DFT results

- ScCuGe (scandium copper germanide) (P-62m): r2SCAN+rVV10 mean atomic volume 16 Å³ per atom
- La2WN3 (C2/m): r²SCAN mean atomic volume 16 Å³ per atom
- CaLa3Fe4O12 (calcium lanthanum iron oxide) (Pm): r²SCAN mean atomic volume 12 Å³ per atom
- rhombohedral Bi2Se3: optB86b-vdW mean atomic volume 29 Å³ per atom; vs measured: volume = 28.38 Å³/atom (diffraction)
- intermetallic YZnSn (P6_3/mmc): r2SCAN+rVV10 mean atomic volume 23 Å³ per atom
- AlSiSe3 (P-31m): r²SCAN mean atomic volume 24 Å³ per atom
- hexagonal close-packed Mg, no spin: r2SCAN+rVV10 mean atomic volume 22 Å³ per atom; vs measured: Mg (P63/mmc): volume = 23.79 Å³/atom (diffraction)
- Nd2MgZrO6 (neodymium magnesium zirconium oxide) (P2_1/c): r²SCAN mean atomic volume 13 Å³ per atom